Computed values

| compound | symmetry | measured | theory | volume [Å³/atom] |
|---|---|---|---|---|
| Sn2PtSe5S | Cm, No. 8 | - | HSE06+D3 | 24.5 |
| Co6BSn2 | Fm-3m, No. 225 | - | PBEsol | 11.5 |
| ErFe2B2 | I4/mmm, No. 139 | volume 11.60 Å³/atom (diffraction) | MACE-MPA-0 (machine-learned potential) | 12.1 |
| DyCuSb2 | P4/nmm, No. 129 | - | SevenNet-l3i5 (machine-learned potential) | 22.9 |
| Al4Zr3O12 | R-3, No. 148 | - | rigid-ion Morse (force field) | 10.4 |
| W6Ag | C2/m, No. 12 | - | EAM (force field) | 16.4 |
| TaWN | P31m, No. 157 | - | r²SCAN | 12.8 |
| BaPdCuSb2 | P4/nmm, No. 129 | - | r²SCAN+SOC | 24.2 |